Simulation summary

ZnHgS2 (R3m); PBE0@PBE; theoretical E<sub>g</sub> (direct): 2.010 eV
LiAgZn2 (Fm-3m); GGA-PBEsol; mass per unit volume: 7.053 g/cm3; mean NN distance: 2.658 Å; length of lattice vector a: 6.138 Å; mean Li-site bond distance (CN = 8): 2.658 Å
NiAl (P4/mmm), on the lattice of TiAl; GGA-PBEsol; ρ<sub>0λ</sub> averaged over transport directions: 9.470 10⁻¹⁶ Ω m²; in-plane ρ<sub>0</sub> × λ (⊥ c): 11.33 10⁻¹⁶ Ω m²; ρλ along the c-axis: 7.125 10⁻¹⁶ Ω m²
ordered AlSe<sub>0.5</sub>S<sub>0.5</sub> (#187); LDA; hole effective mass m<sub>h</sub>* harmonically averaged over directions: 0.466 m0; Hill-averaged shear modulus G<sub>H</sub>: 19.66 GPa; Hill Young's modulus E<sub>H</sub>: 49.40 GPa; C<sub>11</sub>: 108.2 GPa; C<sub>12</sub>: 28.09 GPa
Ba3ZrSn2O9 (Cmmm); rigid-ion Morse (force field) (remark: without LO-TO splitting); highest optical phonon frequency at Γ: 856 cm⁻¹
MgCl<sub>2</sub> (#58); GGA-PBEsol; Hill-averaged shear modulus G<sub>H</sub>: 22.02 GPa; Hill Young's modulus E<sub>H</sub>: 55.02 GPa; ν<sub>VRH</sub>: 0.250; longitudinal sound speed in the polycrystalline material: 5.175 km s⁻¹; polycrystalline shear wave velocity: 2.989 km s⁻¹
Rb<sub>4</sub>CrPtF<sub>12</sub> (#166); GGA-PBE; formation energy per atom: -2.46 eV atom⁻¹
ordered TiGa<sub>0.75</sub>Al<sub>0.25</sub> (#47); GGA-PBEsol; mean atomic volume: 15.2 Å³ per atom
MgZn3O4 (P3m1); r²SCAN; theoretical E<sub>g</sub> (direct): 1.681 eV [observed: Mg0.25Zn0.75O (alloy, wurtzite, P63mc): band gap 3.8 eV (film, 300 K, optical absorption)]
MoReTe<sub>4</sub> (#187); GGA-PBEsol; magnetization M: 0.09 Bohr magnetons per atom
fcc In; LDA+SOC; density of states within about 0.2 eV of the Fermi energy: 0.415 states/eV per atom; mean magnitude of the group velocity on the Fermi surface: 15.04 10⁵ m/s
pyrite-type PtP<sub>2</sub>; r²SCAN; formation energy per atom: -0.80 eV atom⁻¹